{"formula": "TiNbW2Al12", "sg": "Pmmm", "case": "+1% uniaxial strain along [100]", "xc": "DFT-HSE06", "atomic volume [Å³ per atom]": 15.3}
{"formula": "Au7AgPdSn3", "sg": "Imm2", "xc": "PET-OMat-S (machine-learned potential)", "lowest optical phonon frequency at Γ (imaginary shown as negative) [cm^-1]": 20.74}
{"formula": "Ge6Si5C3", "sg": "Cm", "case": "+2% uniaxial strain along [001], other dimensions held", "xc": "DFT-r2SCAN", "mean density of states in a window of roughly ±0.4 eV centred on E_F [states/eV per atom]": 0.058, "strain energy [meV/atom]": 4.042, "axial stress under uniaxial loading (tensile positive) [GPa]": 3.983}
{"formula": "C4H12Al2B12Cl12", "sg": "P21/c", "case": "at 1 GPa", "xc": "rVV10", "atomic volume [Å³ per atom]": 14.0, "experimental value": "C4H12Al2B12Cl12 (P21/c) at ambient pressure: volume = 15.47 Å³/atom (100 K, diffraction)"}
{"formula": "Ti3Mo5", "sg": "Im-3m", "xc": "DFT-r2SCAN", "mean density of states in a window of roughly ±0.2 eV centred on E_F [states/eV per atom]": 1.300, "isotropic shear modulus μ (Hill approximation) [GPa]": 16.13, "VRH Young's modulus [GPa]": 47.14, "elastic stiffness coefficient c11 [GPa]": 273.5, "elastic stiffness coefficient c12 [GPa]": 168.6, "elastic stiffness coefficient c44 [GPa]": 5.21}
{"formula": "V5W3Pd4", "sg": "I4mm", "case": "I4mm order with 33% unlike pairs", "xc": "DFT-r2SCAN", "mean density of states in a window of roughly ±0.4 eV centred on E_F [states/eV per atom]": 0.770, "total energy minus that of the I4mm configuration in which 50% of pairs are unlike [meV/atom]": -31.48}
{"formula": "TlAgMnSnBr6", "sg": "R3", "xc": "optPBE-vdW", "largest atomic spin magnetic moment [Bohr magnetons]": 4.375, "median of the energy distribution of optical transitions [eV]": 5.008}
{"formula": "C6H8Cl6Cu2N4", "sg": "P-1", "case": "-1.6% biaxial strain in the (001) plane", "xc": "HSE06+D3(BJ)", "remark": "not the ground state", "largest atomic spin magnetic moment [Bohr magnetons]": 0.639}
{"formula": "In5GaSb6", "sg": "P3m1", "xc": "DFT-PBEsol", "atomic volume [Å³ per atom]": 33.3}
{"formula": "Ge2Ga2Te5", "sg": "P-3m1", "xc": "DFT-HSE06", "mean density of states in a window of roughly ±0.2 eV centred on E_F [states/eV per atom]": 0.257}
{"formula": "IrMo4Al5", "sg": "P4/mmm", "xc": "DFT-PBEsol", "atomic volume [Å³ per atom]": 14.8}
{"formula": "Sr2UCu2S5", "sg": "C2/m", "case": "+3% uniaxial strain along [001]", "xc": "DFT-HSE06", "magnetic moment [μB/atom]": 0.20}
{"formula": "RbTeO4F", "sg": "P-1", "xc": "HSE06+BSE", "electron–hole binding energy of the lowest direct excitonic state [eV]": 4.071, "optical gap (lowest bright exciton) [eV]": 2.412}
{"formula": "Ga2SeSTe", "sg": "Cc", "xc": "DFT (LDA)", "median of the energy distribution of optical transitions [eV]": 4.609}
{"formula": "MoCu3S4", "sg": "Imm2", "xc": "DFT-r2SCAN", "atomic volume [Å³ per atom]": 19.4}
{"formula": "Bi3AsTe6", "sg": "R3m", "xc": "r²SCAN+rVV10", "lattice parameter along the a axis [angstrom]": 4.313, "unit cell dimension c [angstrom]": 61.88, "crystallographic density D_x [g cm⁻³]": 7.333, "mean nearest-neighbour (NN) spacing [angstrom]": 3.038}
{"formula": "Pd6Se", "sg": "R-3m", "xc": "DFT (LDA)", "mean density of states in a window of roughly ±0.2 eV centred on E_F [states/eV per atom]": 0.808}
{"formula": "Au6In2Sb", "sg": "C2/m", "xc": "DFT-PBEsol", "mean Sb-site bond distance (CN = 10) [angstrom]": 2.949}
{"formula": "HfScIr2", "sg": "P42/mmc", "case": "+3.6% uniaxial strain along [100]", "xc": "r²SCAN+SOC", "atomic volume [Å³ per atom]": 17.1}
{"formula": "NbWIrCu", "sg": "Pmm2", "xc": "WC", "remark": "doubtful: it includes the strain energy of another functional's geometry", "formation energy per atom [eV atom⁻¹]": -0.12}
{"formula": "ZnGa2GeO6", "sg": "P-3m1", "xc": "rev-vdW-DF2", "atomic volume [Å³ per atom]": 11.3}
{"formula": "LuNiO3", "sg": "Pnma", "xc": "DFT-PBEsol", "atomic volume [Å³ per atom]": 10.0, "experimental value": "LuNiO3 (P21/c): volume = 10.31 Å³/atom (diffraction)"}
{"formula": "C6Al2Cl10N2S4", "sg": "P-1", "case": "+2% uniaxial strain along [001], other dimensions held", "xc": "HSE06+D3", "computed direct band gap [eV]": 1.525}
{"formula": "CrB-type ScSi", "sg": "Cmcm", "xc": "DFT-PBEsol", "atomic volume [Å³ per atom]": 17.7}
{"formula": "Nb2C", "sg": "P-3m1", "xc": "DFT-PBEsol", "remark": "without LO-TO splitting", "highest-frequency Γ mode without LO–TO splitting [cm^-1]": 635}
{"formula": "SrPtH4", "sg": "Immm", "xc": "DFT (LDA)", "lowest optical phonon frequency at Γ (imaginary shown as negative) [cm^-1]": 105.3}
{"formula": "ordered In0.8Al0.2N", "sg": "Cm", "case": "-0.5% biaxial strain in the (001) plane", "xc": "GFN1-xTB (tight binding)", "atomic volume [Å³ per atom]": 16.2}
{"formula": "TaIrSi", "sg": "Pnma", "xc": "r²SCAN+SOC", "formation energy per atom [eV atom⁻¹]": -0.87}
{"formula": "Mg2Ag3Cd3", "sg": "P-6m2", "xc": "r²SCAN+rVV10", "remark": "doubtful: it includes the strain energy of another functional's geometry", "formation energy per atom [eV atom⁻¹]": -0.12}
{"formula": "SiGe", "sg": "P-6m2", "case": "-0.75% biaxial strain in the (10-10) plane", "xc": "DFT-HSE06", "remark": "without LO-TO splitting", "highest-frequency Γ mode without LO–TO splitting [cm^-1]": 483, "experimental value": "Si0.5Ge0.5 (diamond-type random alloy, Fd-3m): highest zone-centre phonon = 490 cm⁻¹ (film, 300 K, Raman scattering)"}
{"formula": "HgMg3S3Te", "sg": "P3m1", "xc": "DFT-r2SCAN", "isotropic shear modulus μ (Hill approximation) [GPa]": 16.72, "VRH Young's modulus [GPa]": 45.31, "elastic stiffness coefficient c11 [GPa]": 77.10, "elastic stiffness coefficient c12 [GPa]": 42.47, "elastic stiffness coefficient c13 [GPa]": 36.50}
{"formula": "D022 NbAl3", "sg": "I4/mmm", "case": "+1% biaxial strain in the (110) plane", "xc": "DFT-HSE06", "atomic volume [Å³ per atom]": 16.0}